{"formula": "rhombohedral TlBiS2 (thallium bismuth sulfide)", "sg": "R-3m, No. 166", "xc": "B3LYP", "lattice parameter a [angstrom]": 4.206, "lattice parameter c [angstrom]": 22.745, "observed": "a = 4.15 Å (rhombohedral)"}
{"formula": "spinel FeCr2S4", "sg": "Fd-3m", "xc": "revTPSS", "lattice parameter a [angstrom]": 9.879, "observed": "a = 9.966 Å (daubreeite, spinel type, 298 K, X-ray diffraction)"}
{"formula": "orthorhombic calcium chloride", "sg": "Pnnm, No. 58", "xc": "HSE06+D3", "lattice parameter a [angstrom]": 6.098, "unit cell dimension b [angstrom]": 6.429, "lattice parameter c [angstrom]": 4.124, "observed": "a = 6.261, b = 6.429, c = 4.167 Å (298 K, X-ray powder diffraction, on the paper's own axes)"}
{"formula": "ErSi", "sg": "Cmcm", "xc": "r2SCAN+D4", "lattice parameter a [angstrom]": 4.209, "unit cell dimension b [angstrom]": 10.375, "lattice parameter c [angstrom]": 3.787, "observed": "a = 4.195, b = 10.353, c = 3.779 Å (diffraction, on the paper's own axes)"}
{"formula": "K2CrO4", "sg": "Pnma", "xc": "SCAN", "lattice parameter a [angstrom]": 7.595, "unit cell dimension b [angstrom]": 5.820, "lattice parameter c [angstrom]": 10.282, "observed": "a = 5.92 Å (oP28, on the paper's own axes)"}
{"formula": "CuCd(SeO3)2", "sg": "P21/c", "xc": "BLYP", "remark": "it relaxed far from the starting structure", "lattice parameter a [angstrom]": 7.372, "unit cell dimension b [angstrom]": 12.613, "lattice parameter c [angstrom]": 7.586, "angle β between lattice vectors a and c [°]": 96.52}
{"formula": "cubic BaSrTi2O6 (BST50)", "sg": "Fm-3m, No. 225", "xc": "optB86b-vdW", "lattice parameter a [angstrom]": 7.907}
{"formula": "cubic europium titanate", "xc": "r2SCAN", "lattice parameter a [angstrom]": 3.907, "observed": "a = 3.904 Å (cubic perovskite)"}
{"formula": "monoclinic ZrS3 (zirconium trisulfide)", "sg": "P2_1/m, No. 11", "xc": "B3LYP", "remark": "it relaxed far from the starting structure", "lattice parameter a [angstrom]": 5.271, "unit cell dimension b [angstrom]": 3.694, "lattice parameter c [angstrom]": 13.564, "angle β between lattice vectors a and c [°]": 92.45, "observed": "a = 5.124, b = 3.624, c = 8.98 Å (diffraction, on the paper's own axes)"}
{"formula": "D019 yttrium trialuminide", "sg": "P6_3/mmc, No. 194", "xc": "HSE06", "lattice parameter a [angstrom]": 6.215, "lattice parameter c [angstrom]": 4.695, "observed": "a = 6.276, c = 4.582 Å"}
{"formula": "triclinic NbBr5 (niobium pentabromide)", "sg": "P-1, No. 2", "xc": "HSE06", "lattice parameter a [angstrom]": 7.252, "unit cell dimension b [angstrom]": 7.815, "lattice parameter c [angstrom]": 10.201, "unit cell angle ∠(b, c) [°]": 110.03, "angle β between lattice vectors a and c [°]": 90.46, "γ [°]": 116.33}
{"formula": "rhombohedral bismuth ferrite", "xc": "PBE+U", "lattice parameter a [angstrom]": 5.636, "lattice parameter c [angstrom]": 14.127, "observed": "a = 5.575, c = 13.865 Å (polycrystal, 300 K, time-of-flight neutron diffraction)"}